Computed values

PBE gives Al3 Co2 Ga3 Pt2 (Pm) a formation energy per atom of -0.57 eV per atom.
PBE gives ordered NiGe₀.₅Si₀.₅ (P2₁/m) a formation energy per atom of -0.40 eV per atom.
PBEsol gives Be1 Cd1 O2 (Pmn2₁) a formation energy per atom of -1.78 eV per atom.
PBEsol predicts that C3 Mo2 W1 (P6̄m2) (remark: doubtful: it includes the strain energy of another functional's geometry) has a formation energy per atom of -0.26 eV per atom.
PBE predicts that Hf1 N3 Ti1 Zr1 (Imm2) (remark: doubtful: it includes the strain energy of another functional's geometry) has a formation energy per atom of -1.89 eV per atom.
PET-OMat-S+D3(BJ) (machine-learned potential) gives Hf1 S1 Se1 (Cm) a formation energy per atom of -1.52 eV per atom.
LDA predicts that Ge2 Ni1 Pd1 (P2₁/m) (remark: doubtful: it includes the strain energy of another functional's geometry) has a formation energy per atom of -0.44 eV per atom.
revPBE predicts that As1 Ga1 In5 P1 Sb4 (Cm) (remark: doubtful: it includes the strain energy of another functional's geometry) has a formation energy per atom of -0.16 eV per atom.
MS2 predicts that Zn₂SnO₄ (zinc orthostannate) (Pbam) (remark: doubtful: it includes the strain energy of another functional's geometry) has a formation energy per atom of -1.64 eV per atom.
PBE predicts that Ge3 Pd3 Ta1 Ti2 (Amm2) (remark: doubtful: it includes the strain energy of another functional's geometry) has a formation energy per atom of -0.57 eV per atom.
PBE gives Nb3Mo4 (C2/m) a formation energy per atom of -0.11 eV per atom.
r2SCAN gives Mo1 Nb1 S4 (Cm) (remark: doubtful: it includes the strain energy of another functional's geometry) a formation energy per atom of -1.08 eV per atom.
PBE gives Cd3 Hg1 Mg1 Te5 (Imm2) a formation energy per atom of -0.48 eV per atom.
LDA predicts that a two-dimensional structure of ordered SnS₀.₅Se₀.₅ (P2₁/m) (layer number N = 1) has a formation energy per atom of -0.39 eV per atom.
PBE+D3(BJ) predicts that Ga2Al2As3Sb (R3m) (remark: doubtful: it includes the strain energy of another functional's geometry) has a formation energy per atom of -0.29 eV per atom.
LDA predicts that 1T'-molybdenum ditelluride (remark: doubtful: it includes the strain energy of another functional's geometry) has a formation energy per atom of -0.23 eV per atom. Experiment gives it a formation enthalpy of -84 kJ/mol, or -0.2902 eV/atom (powder, 298.15 K, quoted from O'Hare and Hope).
PBE+D4 gives Bi4 S1 Se3 Te2 (C2/m) a formation energy per atom of -0.40 eV per atom.
PBE gives monoclinic cesium hydrogen sulfate a formation energy per atom of -1.55 eV per atom. In experiments on it, the formation enthalpy is -1158.1 kJ/mol (298 K).
PBE predicts that Ba3 O12 Sn4 Sr1 (Im3̄m) has a formation energy per atom of -2.04 eV per atom.
MACE-MPA-0 (machine-learned potential) predicts that MoGaAs (I4mm) has a formation energy per atom of -0.15 eV per atom.
SCAN gives ordered Cs₀.₂₅Rb₀.₇₅H (Pm3̄m) (remark: doubtful: it includes the strain energy of another functional's geometry) a formation energy per atom of -0.25 eV per atom.
PBE+D3(BJ) predicts that Sb₂S₃ (antimony trisulfide) (Pnma) has a formation energy per atom of -0.38 eV per atom. Experiment gives Sb2S3 (Pnma) a formation enthalpy of -36 kcal/mol (298 K).
PBEsol predicts that Ag1 Li2 Nb1 S4 (P4̄2m) has a formation energy per atom of -0.92 eV per atom.
PBE+D3 predicts that Bi2 In1 Sb1 Te6 (Cm) (remark: doubtful: it includes the strain energy of another functional's geometry) has a formation energy per atom of -0.22 eV per atom.
PBEsol predicts that Mo1 N2 Ta1 (P6̄) has a formation energy per atom of -0.92 eV per atom.
MACE-MPA-0+D3(BJ) (machine-learned potential) gives YScTaNbO8 (P2) a formation energy per atom of -3.34 eV per atom.
r2SCAN predicts that C4 Ta1 W3 (Pm3̄m) has a formation energy per atom of 0.00 eV per atom.
WC predicts that Bi1 Pd1 (P6₃/mmc) (remark: doubtful: it includes the strain energy of another functional's geometry) has a formation energy per atom of -0.26 eV per atom.
PBEsol gives Fe3Pt2Ni3 (P-4m2) (remark: doubtful: it includes the strain energy of another functional's geometry) a formation energy per atom of -0.11 eV per atom.
PBEsol predicts that Zr2SiGe (Pmn21) has a formation energy per atom of -0.96 eV per atom.
PBEsol gives Ba2Bi2O2Se3 (C2/m) a formation energy per atom of -1.54 eV per atom.
MACE-MPA-0 (machine-learned potential) gives Au3 Ga4 In2 (P3̄m1) a formation energy per atom of -0.23 eV per atom.